Simulation summary

At the RPBE+D3 level, MgCdZnTe3 [P3m1] (remark: doubtful: it includes the strain energy of another functional's geometry) shows a formation energy from the elements of -0.52 eV atom⁻¹.

According to r2SCAN meta-GGA, ordered Hf0.75Zr0.25O2 [P1] has a formation energy from the elements of -3.77 eV atom⁻¹.

At the SevenNet-0 (machine-learned potential) level, Mn6NaZnN2 [P4/mmm] shows a formation energy from the elements of -0.07 eV atom⁻¹.

According to SevenNet-l3i5 (machine-learned potential), Pb4C3Ge [P3m1] (remark: doubtful: it includes the strain energy of another functional's geometry) has a formation energy from the elements of 1.24 eV atom⁻¹.

According to r2SCAN meta-GGA, ThRh2 [Fd-3m] has a formation energy from the elements of -0.79 eV atom⁻¹.

According to r2SCAN meta-GGA, Al3Cu2 [P-3m1] (remark: doubtful: it includes the strain energy of another functional's geometry) has a formation energy from the elements of -0.19 eV atom⁻¹.

At the DFT-LDA level, Ge3N2P2 [P2_1/m] shows a formation energy from the elements of 0.03 eV atom⁻¹.

According to PBE+U, Fe2MnAs2O10 [Fddd] has a formation energy from the elements of -1.52 eV atom⁻¹.

At the r2SCAN meta-GGA level, AgCu2Sb [P3m1] (remark: doubtful: it includes the strain energy of another functional's geometry) shows a formation energy from the elements of 0.17 eV atom⁻¹.

According to DFT (PBEsol), Na2MgSiO4 [C222_1] has a formation energy from the elements of -2.52 eV atom⁻¹.

At the r2SCAN meta-GGA level, TiPtSi4 [Amm2] shows a formation energy from the elements of -0.14 eV atom⁻¹.

According to PET-OMAD-S+D3(BJ) (machine-learned potential), ordered Sc0.125Ga0.5Al0.375N [Pm] has a formation energy from the elements of -1.12 eV atom⁻¹.

According to r2SCAN meta-GGA, Sb4As3I3 [Cm] (remark: doubtful: it includes the strain energy of another functional's geometry) has a formation energy from the elements of -0.08 eV atom⁻¹.

At the DFT (PBE) level, CsAuBr3 [C2/m] shows a formation energy from the elements of -1.00 eV atom⁻¹.

According to r²SCAN+SOC, ordered Sn0.5Ge0.5 [Imm2] (remark: doubtful: it includes the strain energy of another functional's geometry) has a formation energy from the elements of 0.07 eV atom⁻¹.

According to DFT (PBEsol), ScGa3O6 [R3] has a formation energy from the elements of -2.35 eV atom⁻¹.

At the DFT (PBEsol) level, Fe2Mn [I4/mmm] (remark: doubtful) shows a formation energy from the elements of 0.01 eV atom⁻¹.

At the r²SCAN+rVV10 level, ReVS4 [P-6m2] (remark: doubtful: it includes the strain energy of another functional's geometry) shows a formation energy from the elements of -0.75 eV atom⁻¹.

According to DFT (PBE), rock-salt NaCl [Fm-3m] has a formation energy from the elements of -1.85 eV atom⁻¹. Experiment gives it a formation enthalpy of -411 kJ/mol (298 K, bomb calorimetry).

At the DFT (PBEsol) level, ordered Ga0.5InAl0.5O3 [R3] shows a formation energy from the elements of -2.04 eV atom⁻¹.

According to PET-OMat-S (machine-learned potential), Ni4AgAuSn2 [R3m] has a formation energy from the elements of 0.06 eV atom⁻¹.

According to DFT (PBE), lead(IV) sulfide [I4/mcm] has a formation energy from the elements of -0.30 eV atom⁻¹.

At the SevenNet-l3i5 (machine-learned potential) level, K2SbNbO6 [Fm-3m] shows a formation energy from the elements of -2.00 eV atom⁻¹.

According to DFT-LDA, silicon carbide [C2/c] (remark: doubtful: the cells may differ in a second way, such as a distortion that only some of them made, so their differences needn't come from the stated change) has a formation energy from the elements of 0.56 eV atom⁻¹. In the lab, SiC (β, cubic, F-43m) shows a formation enthalpy of -65.3 kJ/mol (298 K).

At the rSCAN level, HfSiC2 [R3m] (remark: doubtful: it includes the strain energy of another functional's geometry) shows a formation energy from the elements of -0.13 eV atom⁻¹.

According to DFT (PBE), nickel(II) orthosilicate spinel (spins ferromagnetic) has a formation energy from the elements of -1.46 eV atom⁻¹. Measurements on Ni2SiO4 (Fd-3m) find a formation enthalpy of -1390 kJ/mol (powder, 298.15 K).

At the PW91 level, lead metastannate [P4mm] (remark: doubtful: it includes the strain energy of another functional's geometry) shows a formation energy from the elements of -1.32 eV atom⁻¹.

According to DFT (PBE), ordered Mg0.75Zn0.25O [R-3m] (remark: doubtful: it includes the strain energy of another functional's geometry) has a formation energy from the elements of -2.33 eV atom⁻¹.

At the MACE-MPA-0 (machine-learned potential) level, Ge7S3Se4 [R3m] (R3m order with 43% unlike pairs) shows a formation energy from the elements of -0.21 eV atom⁻¹.

According to PBE+D3(BJ), NbPtSe4 [P2/m] has a formation energy from the elements of -0.44 eV atom⁻¹.

According to PET-OMAD-S (machine-learned potential), Tl2SbCl [P-6m2] (remark: doubtful: it includes the strain energy of another functional's geometry) has a formation energy from the elements of -0.21 eV atom⁻¹.

At the PBE+D3(BJ) level, PtNiTe2 [R3m] shows a formation energy from the elements of -0.24 eV atom⁻¹.